Simulation summary

Crystal	Symmetry	Functional	Remark	K/μ	Longitudinal sound velocity [km/s]	Transverse speed of sound [km/s]	Debye-averaged speed of sound [km/s]	Θ_D [K]	κ_min [W/(m·K)]	lab value
C12H12CoS	C2	r²SCAN+rVV10	-	3.56	3.21	1.45	1.63	229	0.75	-
La3Te2S	C2/m	r²SCAN+rVV10	metallic, and in good metals electrons carry most of the heat	2.12	4.12	2.22	2.48	235	0.48	-
Ca7H12Cl2	P-6	r2SCAN	-	1.32	6.70	4.11	4.54	574	1.5	-
Ir3Rh4Zn	C2/m, no. 12	r2SCAN	metallic, and in good metals electrons carry most of the heat	1.87	5.61	3.13	3.49	433	1.1	-
MnRuSi2	P4/mmm, no. 123	r2SCAN	metallic, and in good metals electrons carry most of the heat	2.43	7.23	3.73	4.17	551	1.6	-
Eu2Si	Pnma, no. 62	r2SCAN	-	2.06	2.95	1.60	1.78	173	0.36	-
Na2O3Se	P2_1/c, no. 14	r2SCAN	-	1.66	4.41	2.55	2.83	352	0.92	-
FHMgO	Pnma, no. 62	r2SCAN	-	1.52	7.12	4.22	4.67	669	2.0	-
AuS2V	P6_3/mmc, no. 194	r2SCAN	-	1.68	4.50	2.59	2.88	332	0.81	-
InTe	P6_3/mmc, no. 194	r²SCAN+rVV10	-	1.73	2.68	1.53	1.70	154	0.29	InTe (I4/mcm): Debye temperature = 169 K (single crystal, calorimetric, T^3 term of the specific heat)
CaO3Pt	P6_322, no. 182	r2SCAN	-	2.29	5.00	2.63	2.94	365	0.99	-
CuRuZn4	C2/m, no. 12	r2SCAN	metallic, and in good metals electrons carry most of the heat	2.79	4.91	2.42	2.72	342	0.97	-
IrRhSi2Sr2	P-4m2, no. 115	r²SCAN+rVV10	metallic, and in good metals electrons carry most of the heat	1.21	3.88	2.43	2.68	276	0.58	-
GaSiV6	Amm2, no. 38	r2SCAN	metallic, and in good metals electrons carry most of the heat	1.88	6.84	3.81	4.25	535	1.4	-
Al2CaO7Sb2	R32, no. 155	r2SCAN	-	2.33	5.12	2.68	3.00	360	0.95	-
Co2Sn3	P63/mmc	r2SCAN	metallic, and in good metals electrons carry most of the heat	1.80	4.44	2.51	2.79	312	0.74	-
BaLa2O7Te	P2_1/c, no. 14	r2SCAN	-	1.74	4.97	2.84	3.15	382	0.98	-
MnPt5	C2/m, no. 12	r2SCAN	metallic, and in good metals electrons carry most of the heat	3.12	4.24	2.01	2.26	272	0.75	-
NaCl-type BiNd	-	r²SCAN+rVV10	metallic, and in good metals electrons carry most of the heat	1.67	3.44	1.99	2.21	203	0.39	-
CoIrRhTa	Pmmm, no. 47	r2SCAN	metallic, and in good metals electrons carry most of the heat	1.88	5.34	2.98	3.32	410	1.1	-
BaBi2OSc2	P4/mmm, no. 123	r²SCAN+rVV10	metallic, and in good metals electrons carry most of the heat	1.60	3.90	2.27	2.52	254	0.54	-
Al2NbNi9	P4/mmm, no. 123	r2SCAN	metallic, and in good metals electrons carry most of the heat	2.04	6.51	3.54	3.95	524	1.5	-
TbOsB4	Pbam	r2SCAN	metallic, and in good metals electrons carry most of the heat	1.26	6.91	4.29	4.73	649	1.8	-
AuHf2Nb	P4/mmm, no. 123	r2SCAN	metallic, and in good metals electrons carry most of the heat	3.94	3.74	1.63	1.84	203	0.54	-
In2BiSb	P-4m2	r²SCAN+rVV10	-	2.16	3.25	1.74	1.94	175	0.34	-
LaScRh2Ga2	P-3m1	r2SCAN	metallic, and in good metals electrons carry most of the heat	2.69	4.48	2.24	2.51	276	0.68	-
LaMoN3	R3c, no. 161	r2SCAN	-	3.10	5.56	2.64	2.97	375	1.1	-
IrLa3Mg3Pt2	P-62m, no. 189	r2SCAN	metallic, and in good metals electrons carry most of the heat	3.02	3.61	1.73	1.95	203	0.48	-
alpha-Bi2Pt	-	r²SCAN+rVV10	metallic, and in good metals electrons carry most of the heat	2.55	3.33	1.69	1.90	191	0.43	Bi2Pt (cubic beta phase, Pa-3): Debye temperature = 199 K (single crystal, calorimetric, relaxation calorimetry)
ZrNiZnIn	F-43m	r2SCAN	metallic, and in good metals electrons carry most of the heat	2.68	4.81	2.40	2.69	315	0.83	-
C30H34O2	P-1	r²SCAN+rVV10	-	2.05	3.95	2.15	2.39	350	1.1	-
Co4Ge4Sr3	I-43m, no. 217	r2SCAN	metallic, and in good metals electrons carry most of the heat	1.50	4.70	2.79	3.09	344	0.80	-